First-principles data

monoclinic CaHf₂TaN₅ [Cm] | DFT-PBEsol | volumetric mass density 9.28 g cm⁻³
hexagonal AsI₃ [P6₃] | r2SCAN+D4 | mean atomic volume 41.8 Å^3/atom; vs measured: AsI3 (R-3): volume = 40.19 Å³/atom (diffraction)
tetragonal CaLuAlO₄ [I4mm] | DFT (r2SCAN) | theoretical lowest direct bandgap 5.02 eV
orthorhombic Na₂TeO₄ [Imma] | hybrid DFT (HSE06) | formation energy per atom -1.20 eV per atom; vs measured: Na2TeO4 (phase not stated): formation enthalpy = -313 kcal/mol (298 K)
orthorhombic CaHfO₃ [Pnma] | DFT-PBE | theoretical lowest direct bandgap 4.45 eV
cubic Cd₂Pt₂O₇ [Fd3̄m], compare: mixture | DFT (LDA) | DFT-LDA atomic volume 11.30 Å^3/atom | formation energy in the local density approximation -1.035 eV per atom
Ta4Os3Cu [Im-3m] | DFT-PBE | mean atomic volume 16.0 Å^3/atom
tetragonal NaCl [P4₂/mnm] | DFT-PBE | magnetization M 0.00 μB per atom
orthorhombic P₃O₄F₅ [Cmc2₁] | r2SCAN+D4 | formation energy per atom -2.39 eV per atom
tetragonal LaCo₂Ni₂B₄ [P4̄] | DFT-PBE | mean atomic volume 10.9 Å^3/atom
orthorhombic ZrMnFe [Imma] | DFT (r2SCAN) | mean atomic volume 15.3 Å^3/atom
Mn2FeO3 [Immm] | r2SCAN+U | largest site-resolved magnetic moment 4.22 Bohr magnetons | saturation magnetisation μ_0M_s 0.00 T | energetic preference for ferromagnetism over the lowest-lying alternative ordering -62 meV per magnetic atom
BeSO4 [P3121] | DFT-PBE | mean atomic volume 11.2 Å^3/atom; vs measured: BeSO4 (I-4): volume = 11.59 Å³/atom (diffraction)
orthorhombic MnCoB [Fmmm] | DFT-PBE | volumetric mass density 7.81 g cm⁻³ | E_hull (compound itself excluded from the hull) 32 meV per atom | atomization energy per atom 5.36 eV per atom | DOS at EF 0.82 per eV per atom
trigonal KBaAu₂Sb₂ [P3̄m1] | r2SCAN+rVV10 | shear modulus of elasticity 21 GPa | Young's modulus 54 GPa
tetragonal GdMnO₄ [P4/nmm] | r2SCAN+U | mean atomic volume 11.5 Å^3/atom
tetragonal CuZnBeBS₄ [I4̄], ISPIN = 1 | DFT-PBE | volumetric mass density 3.67 g cm⁻³ | atomization energy per atom 3.99 eV per atom
CaGdAlTiO6 [Pc] | r2SCAN+U | mean atomic volume 10.8 Å^3/atom
BaCuScSe3 [Cmcm] | r2SCAN+rVV10 | reaction energy for release of solid selenium 1.20 eV per Se atom | weight loss as selenium in the first decomposition step 8.2 %
cubic Mg₂FeH₆ [Fm3̄m] | DFT-PBEsol | magnetization M 0.00 μB per atom
tetragonal Ag₂ZnCl₄ [I4̄2m] | HSEsol | formation energy per atom -0.89 eV per atom
hexagonal LaHgTl [P6₃mc] | DFT-PBE | formation energy per atom -0.46 eV per atom
orthorhombic MnAlSi [Amm2] | DFT-PBE | formation energy per atom -0.37 eV per atom
α-PbO2-type SnO2 [Pbcn] | r2SCAN+rVV10 | formation energy per atom -1.94 eV per atom; vs measured: SnO2 (cassiterite, P42/mnm): formation enthalpy = -581 kJ/mol, or -2.01 eV/atom (298 K)